Simulation summary

Formula & Symmetry & Functional & Remark & Result & lab value \\
\hline
MnFeCoNi$_9$ intermetallic & P4mm & DFT-PBEsol & - & magnetic moment 1.1 μB/atom & - \\
3C-SiC & F$\bar{4}$3m & DFT-PBEsol & without LO-TO splitting & highest zone-center phonon 786 cm-1 & highest zone-centre phonon 797.5 cm⁻¹ (3C (zinc blende), 292 K, FTIR reflectance) \\